First-principles data

[r2SCAN+U, of the electrons alone, at long wavelengths] wolframite-type MgWO4 (space group P2/c): optical anisotropy Δn = 0.206, optical refractive index = 2.015 [experiment: refractive index = 1.988 (at 633 nm, least principal value, prism coupler)]
[r2SCAN, of the electrons alone, at long wavelengths] cubic BaSnO3 (space group Pm-3m): optical anisotropy Δn = 0.000, optical refractive index = 2.085 [experiment: refractive index = 2.07]